Calculated properties

HfGeZrTiO$_{8}$ in I$\bar{4}$, #82 was studied in DFT (PBEsol), where its average ε$_{∞}$ equals 5.432, its polarization-averaged long-wavelength refractive index equals 2.331 and its linear birefringence (e-ray index minus o-ray index) equals -0.135.
MoGeSi in Cmmm, #65 was studied in optB88-vdW, where its density of electronic states g(E) within roughly 0.2 eV on either side of the Fermi level equals 0.153 states/eV per atom.
Within DFT (PBEsol), neutral V$_\text{N}$ (next to 6 Zr) in HfZr$_{2}$CN$_{2}$ in P3m1, #156 (vs. pure elements, 24 atoms/cell) is found to have an energy of formation of 3.42 eV.
Within HSE06 hybrid DFT, the (100) surface of GaScO3 in C2/m (12.7 Å film) is found to have an IP of 7.62 eV.
The (001) surface of TiGeSi in C2/c (4.3 Å film) was studied in DFT (PBE), where its surface energy σ equals 1.53 J/m^2.
Neutral V$_\text{Al}$ (site 1 of 2) in GaAl$_{2}$P$_{3}$ in P3m1, #156 (24 atoms/cell) was studied in DFT (PBEsol), where its average nearest-neighbor outward relaxation at the defect site equals -0.059 Å and its largest host-atom relaxation distance equals 0.137 Å.
Neutral Si$_\text{Ge}$ in WGeSi in C2/m, #12 (vs. pure elements, 36 atoms/cell) was studied in DFT (PBEsol), where its energy of formation equals -0.58 eV.
Neutral V$_\text{In}$ (next to 1 In and 3 S) in ordered In$_{0.5}$Ga$_{0.5}$S$_{0.5}$Se$_{0.5}$ in P3m1, #156 (48 atoms/cell) was studied in r²SCAN+rVV10 (remark: doubtful: the moment doesn't fit the electron count, so bands are partly filled on this k-mesh), where its M$_{tot}$ per cell equals 0.625 μ_B and its largest single-site spin moment (m$_{max}$) equals 0.038 μ_B.
Within vdW-DF-cx, a (010)-oriented surface of Co$_{2}$AgCu in Cm, #8 (film thickness 7.7 Å) is found to have a workfunction of 4.19 eV.
ordered Si$_{0.5}$Ge$_{0.25}$Sn$_{0.25}$ in Cm, #8 was studied in r2SCAN meta-GGA, where its a equals 15.23 Å, its unit-cell edge length b equals 4.037 Å, its lattice constant c equals 9.712 Å, its mass density equals 4.292 g/cc, its mean nearest-neighbour distance equals 2.441 Å and its angle between the a and c axes of the conventional cell equals 105.9 degrees.
A (110)-oriented surface of chalcopyrite copper indium diselenide in I$\bar{4}$2d, #122 (film thickness 8.3 Å) was studied in DFT (PBE), where its mean nearest-neighbour distance equals 2.444 Å, its distance between the top and bottom atomic planes of the slab equals 6.734 Å and its shortest interatomic contact equals 2.345 Å.
Within revPBE+D3(BJ), Zn2GeP2Cl2 in C2 is found to have a cell volume per atom of 21.6 Å^3/atom.
A (100)-oriented surface of marcasite-type ruthenium ditelluride (film thickness 10.7 Å) was studied in DFT (PBE), where its surface energy σ equals 1.28 J/m^2.
A sheet of SnPt$_{3}$S$_{8}$ in P$\bar{3}$m1, #164 (2L) was studied in PBE+D3(BJ), where its harmonic mean of the directional hole effective masses equals 0.808 m_0.
Within DFT (PBE), a (11$\bar{2}$0)-oriented surface of ordered AlP$_{0.25}$As$_{0.5}$Sb$_{0.25}$ in P3m1, #156 (film thickness 4.1 Å) is found to have a conduction band minimum below the vacuum level of 3.72 eV.
Within HSE06 hybrid DFT, a (010)-oriented surface of Pb$_{4}$SnSe$_{5}$ in R$\bar{3}$m, #166 (film thickness 4.3 Å) is found to have a calculated minimum direct band gap of 1.954 eV.
Within vdW-DF2, rhombohedral molybdenum disulfide is found to have an electron effective mass of 0.77 m_0. As measured, MoS2 (P63/mmc) has an electron mass of 0.85 m_e (approximate, electron-doped surface layer, density of order 1e13 cm-2, ARPES).
A neutral La vacancy in LaIrGe3 in I4mm (25-atom cell, from the pure elements) was studied in TPSS (remark: doubtful: it includes the strain energy of another functional's geometry), where its energy of formation equals 4.44 eV.
ordered MgGe$_{0.5}$Sn$_{0.25}$Si$_{0.25}$N$_{2}$ in P1, #1 was studied in PET-MAD-S 1.6 (machine-learned potential), where its ΔE$_{f}$ equals -0.84 eV per atom.
PtSn$_{4}$ in Ccce, #68 was studied in PET-OMat-S (machine-learned potential), where its cell volume per atom equals 24.8 Å^3/atom. Measurements on PtSn4 (Ccce) find a volume of 23.39 Å³/atom (diffraction).
Within r2SCAN meta-GGA, a sheet of ordered MoS$_{0.25}$Se$_{0.25}$Te$_{1.5}$ in Pm, #6 (2L) (remark: doubtful) is found to have a workfunction of 4.87 eV.
A (001) film of TiMo (~10 Å thick ({211} of the parent cubic lattice), outermost Ti replaced by Al) was studied in DFT (PBE), where its calculated band gap equals 0.00 eV.
Within SCAN, Hf$_{4}$C$_{3}$N in Pm$\bar{3}$m, #221 is found to have a density of electronic states g(E) within roughly 0.4 eV on either side of the Fermi level of 0.161 states/eV per atom and a HfN–HfC mixing energy (Fm$\bar{3}$m endmembers as reference) of -63.96 meV/atom.
Within DFT (PBEsol), C substituting for N (site 3 of 4) in InGa3N4 in P3m1 (6.25% C) is found to have an a of 3.264 Å, a lattice constant c of 10.78 Å, a ⟨d$_{NN}$⟩ (dopant site, 4-fold coordination) of 1.977 Å and a volume change per atom of 0.633 %.